Simulation summary

TaMoAu (space group C2/m); DFT-r2SCAN; volume per atom: 16.9 Å³/atom
orthorhombic Zr2GaSi3(1 0 1) surface (space group #51); DFT-r2SCAN; E_vac − EF: 4.42 eV
cubic Al3Si (space group #221); DFT-r2SCAN; net magnetic moment μ: 0.00 μB per atom
Ni3V2O8 (space group Pmna); r²SCAN+U (on a learned potential's structures, which DFT didn't relax again where its forces were small, with any size correction from that potential's own relaxations); migration energy Em of Cu_i along the easiest route: 3.03 eV
cubic La3Pd20Ge6 (space group #225); DFT-PBEsol; net magnetic moment μ: 0.00 μB per atom
CsRbTlAlO4 (space group I-4), Be on Al's site; r²SCAN, against HSE06's band edges; acceptor charge transition level referenced to the VBM: 1.54 eV; distance of the deepest charge transition level from the closer band edge: 1.54 eV
cubic Ba2TaMoO6 (space group #225); DFT-r2SCAN; bulk modulus: 173 GPa
triclinic Cu13O12(O2) (space group #2); r²SCAN+U+rVV10; volume per atom: 10.0 Å³/atom
orthorhombic Li2GaAl3O4N2 (space group #26); r²SCAN+rVV10; formation energy from the elements: -2.37 eV atom⁻¹
orthorhombic YPd4AgHg(0 1 0) surface (space group #65); DFT-r2SCAN; E_vac − EF: 4.56 eV
orthorhombic ordered In0.5Ga0.5N (space group #33); DD-RSH-CAM with spin-orbit coupling; calculated band gap Eg: 1.93 eV; vs observed: In0.5Ga0.5N (alloy, wurtzite, P63mc): band gap = 1.75 eV (film, 295 K, optical absorption)
triclinic W2Mo7Se5S61(0 0 1) surface (space group #1), against: water; r²SCAN+rVV10; semilocal ionisation potential IP = E_vac − EV: 5.92 eV; semilocal EA: 4.00 eV